Simulation summary

We ran r2SCAN+rVV10 on CoNi4Cu3 in Cmmm (on the lattice of CoNi4Ag3) and found that its magnetic moment per atom is 0.6 μ_B/atom. When cubic Li₃AsO₄ in P4̄3n is calculated with DFT-HSE06, the computed band gap E_g is 6.0 eV. When hexagonal NaNbSe₂ in P6̄m2 is calculated with DFT (LDA), the computed minimum direct band gap is 1.257 eV. When cubic Zr₂Mn₆B in Fm3̄m is calculated with SevenNet-0 (machine-learned potential), the longitudinal wave velocity of the polycrystalline aggregate is 5.415 km s⁻¹, the aggregate shear-wave velocity V_S is 2.331 km s⁻¹ and the Debye temperature from elastic constants is 332.8 K. When S in R-3 (at 1.5 GPa) is calculated with r2SCAN+D3(BJ) (remark: doubtful), the effective mass of electrons is 0.79 mₑ. We ran PET-OMat-S (machine-learned potential) on SrPdFeAs2 in F222 (+1.6% uniaxial strain along [001]) and found that its E_strained − E_unstrained is 0.252 meV atom⁻¹ and its uniaxial normal stress (compression negative) is 0.210 GPa. When 2H-CuAlO₂ in P6₃/mmc (+2.4% uniaxial strain along [11-20], other dimensions held) is calculated with vdW-DF-C09, the E_strained − E_unstrained is 5.231 meV atom⁻¹ and the uniaxial normal stress (compression negative) is 6.689 GPa. When Sn3Pb5O8 in I4mm is calculated with DD-r2SCANH, the computed minimum direct band gap is 1.832 eV and the median photon energy of the optical transitions is 5.859 eV. We ran DFT-HSE06 on Ti7Cr in I4/mmm and found that its formation enthalpy is 0.3 eV per atom. When triclinic P₄SO₇ in P1̄ is calculated with r2SCAN+D3(BJ) (remark: doubtful), the harmonic mean of the directional hole effective masses is 2.033 mₑ. We ran DFT (LDA) on monoclinic K₂Sn₂O₅ in C2/m (remark: doubtful) and found that its harmonic mean of the directional hole effective masses is 3.958 mₑ. We ran DFT (LDA) on monoclinic ordered ZnGa₀.₅Al₀.₅ in C2/m (remark: doubtful: the k-mesh, or the interpolation on it, may be too coarse) and found that its DOS within ~0.2 eV of E_F is 0.294 states/eV per atom and its average Fermi velocity is 13.59 10⁵ m/s. When rhombohedral Ba₂BiTaO₆ (+2.4% shear strain between [1-100] and [0001]) is calculated with DFT-HSE06, the nearest-neighbor distance averaged over all atoms is 2.168 Å, the shortest Ba nearest-neighbour distance is 2.697 Å and the distance from Ba to its farthest first-shell neighbor is 2.805 Å. We ran DFT-r2SCAN on tetragonal NpCuPO in P4/nmm and found that its magnetic moment per atom is 0.8 μ_B/atom. We ran r2SCAN+D3(BJ)-ATM+SOC on triclinic C₅H₃BrN₂O₂ in P1 (at 4 GPa) and found that its computed band gap E_g is 2.1 eV. We ran DFT-HSE06 on monoclinic Y₃Ag₄Al₂ in C2/m and found that its volume per atom is 22 Å3/atom. As measured, LaFeO3 (orthorhombic perovskite, Pnma) has a saturation moment per atom of 0.0088 μB (single crystal, in a saturating field, weak ferromagnetic moment of canted antiferromagnet). When cubic perovskite LaFeO₃ is calculated with DFT-r2SCAN, the magnetic moment per atom is 0.8 μ_B/atom. In the lab, Pt3Al (P4/mbm) shows a formation enthalpy of -280 kJ/mol (quoted from the de Boer 1988 and Pretorius 1991 compilations). We ran DFT-HSE06 on D0c Pt₃Al (remark: doubtful: it includes the strain energy of another functional's geometry) and found that its formation enthalpy is -0.9 eV per atom. We ran DFT-HSE06 on cubic CrAlF₆ in Fm3̄m (on the lattice of MoAlF6) and found that its computed band gap E_g is 4.8 eV. When trigonal LaLuO₃ in P3m1 is calculated with DFT-PBEsol, the ρ_calc is 8.412 g/cm3, the nearest-neighbor distance averaged over all atoms is 2.270 Å, the lattice parameter a is 3.748 Å, the lattice constant c is 5.873 Å and the avg. NN distance at the Lu site (4 neighbors) is 2.183 Å. We ran BEEF-vdW on ScRhCoSi2 in F222 and found that its DOS within ~0.4 eV of E_F is 0.521 states/eV per atom. We ran DFT-PBEsol on tetragonal PtNi₆Au in P4/mmm (-2.25% biaxial strain in the (001) plane) and found that its DOS within ~0.2 eV of E_F is 1.583 states/eV per atom, its degree of spin polarisation around E_F is -70.66 %, its largest on-site spin moment is 0.586 μB and its ⟨σ_∥⟩ (tension positive) is -6.707 GPa. When rhombohedral BaGa₂HfO₆ in R3̄ is calculated with DFT-HSE06, the effective mass of electrons is 0.42 mₑ. When orthorhombic Mg₂Ge in Pnma is calculated with DFT-HSE06, the DOS within ~0.4 eV of E_F is 0.126 states/eV per atom.